Calculated properties

Experimentally, PbSrO3 (Pnma) has a band gap of 1.76 eV (optical). According to GGA-PBEsol, tetragonal PbSrO3 in I4/mcm has a calculated energy gap of 0.2 eV. According to r²SCAN, CaMg2Bi2 in P-3m1 has a calculated energy gap of 1.1 eV.